| crystal | symmetry | case | method | remark | average volume per atom [Å3/atom] | expt. |
|---|---|---|---|---|---|---|
| Mg4ZnSe5 | R3m | at 6 GPa | DFT-HSE06 | - | 23.4 | - |
| AgZn2InSe4 | No. 121 | -3% equibiaxial strain in (001) | SCAN0 | - | 24.3 | - |
| ScNb2B4 | No. 71 | - | PET-OMAD-S (machine-learned potential) | - | 10.5 | - |
| MnFe2Pt | No. 139 | - | DFT-r2SCAN | not the ground state | 13.6 | - |
| Nb7Au | No. 123 | - | DFT-HSE06 | - | 17.7 | - |
| MgZr2C | No. 166 | - | DFT-HSE06 | - | 18.7 | - |
| Cs4AuCuAs2 | No. 12 | 4 GPa | PET-OMat-S (machine-learned potential) | - | 31.1 | - |
| Pd4AuCuSn2 | Amm2 | - | r²SCAN+rVV10 | - | 15.9 | - |
| SiS2 | P3221 | - | PET-OMat-S (machine-learned potential) | - | 22.2 | SiS2 (I-42d): volume 21.34 Å³/atom (diffraction) |
| SnSiO4 | Cmmm | at 15 GPa | DFT-HSE06 | - | 9.3 | - |
| Mg3Y6CuNi2 | No. 65 | - | MACE-MPA-0 (machine-learned potential) | - | 23.8 | - |
| Sr4GeTe5 | I4/mmm | - | PET-OMat-S (machine-learned potential) | - | 36.2 | - |
| BeCdHg2Te4 | P-42m | - | PET-OMAD-S+D3(BJ) (machine-learned potential) | - | 29.7 | - |
| KZn4P3 | No. 166 | - | HSE12s | - | 20.4 | volume 20.19 Å³/atom (200 K, diffraction) |
| kesterite Cu2ZnSnS4 | - | +2.4% equibiaxial strain in (001) | vdW-DF3-opt1 | - | 20.0 | unstrained Cu2ZnSnS4 (I-4): volume 20.02 Å³/atom (293 K, diffraction) |
| gurimite (Ba3V2O8) | - | - | PET-OMat-S (machine-learned potential) | - | 16.7 | volume 15.70 Å³/atom (diffraction) |
| PbSn | No. 53 | - | PET-OMAD-S (machine-learned potential) | - | 37.9 | - |
| AgCuZnSiTe2Se2 | No. 1 | - | DFT-HSE06 | - | 25.7 | - |
| Ga3AlP3Sb | No. 8 | - | DFT (LDA) | - | 21.6 | - |
| Co4SiGe | No. 123 | - | r²SCAN-L | - | 12.6 | - |
| IrCu3Al2 | Cmmm | - | DFT-r2SCAN | - | 12.9 | - |
| NbRhCu4 | F-43m | - | DFT-HSE06 | - | 12.8 | - |
| MnPtCu2 | I4/mmm | +3% uniaxial strain along [110] | PET-OMat-S (machine-learned potential) | - | 13.5 | - |
| TiSn2O6 | No. 162 | - | DFT-PBEsol | - | 11.3 | - |